Computed values

Formula & Symmetry & experiment & Theory & Result \\
\hline
C40 WSi2 & - & WSi2 (I4/mmm): volume = 13.48 Å³/atom (diffraction) & r2SCAN+rVV10 & volume 13.3 Å³ per atom \\
Ta3MnRu4 & P4/mmm, tetragonal & - & r²SCAN & calculated band gap 0.00 eV \\